DFT (r2SCAN) gives TaW (Cmmm) (+3% uniaxial strain along [010]) an electronic DOS in a window of about ±0.2 eV centered on the Fermi energy of 0.715 states/eV per atom and a mean Fermi speed of 6.627 10⁵ m/s. PET-OMat-S (machine-learned potential) predicts that Co2PtNiSi4 (Pm) has a lowest optical phonon frequency at Γ (imaginary shown as negative) of 109.4 1/cm. In the lab, unstrained SnSe (orthorhombic distorted rock salt) shows a band gap of 0.9 eV (300 K, indirect). HSE06@PBE gives β-tin monoselenide (biaxially strained by +1.6% in the (010) plane) (remark: doubtful) a calculated band gap of 0.9 eV. DFT (PBEsol) predicts that CSi3 (Imm2) has a ρ_calc of 2.712 g/cm³, an average nearest-neighbor distance ⟨d_NN⟩ of 1.976 angstrom, a lattice constant a of 3.353 angstrom, a unit cell dimension b of 11.48 angstrom, a c of 6.123 angstrom and an average of the 4 shortest interatomic distances from the C site of 1.922 angstrom. HSE06@PBE predicts that Ga2SeS (P-6m2) (uniaxial [1-100] strain of -1.6%) has a calculated minimum direct energy gap of 1.914 eV. In experiments on unstrained SnO2 (P42/mnm), the volume is 11.92 Å³/atom (diffraction). DFT (PBE) gives rutile stannic oxide (biaxially strained by +2% in the (001) plane) a mean atomic volume of 13 A^3/atom. DFT (PBEsol) predicts that zinc metasilicate (Ibam) (+2% equibiaxial strain in (100), other strain components zero) has a harmonic mean of the directional hole effective masses of 1.664 m_e, a strain energy of 11.18 meV/atom and a mean biaxial stress (tension positive) of 6.502 GPa. PET-OMat-S (machine-learned potential) predicts that CsRbFe4As4 (Cmmm) has a lowest optical phonon frequency at Γ (imaginary shown as negative) of 64.64 1/cm.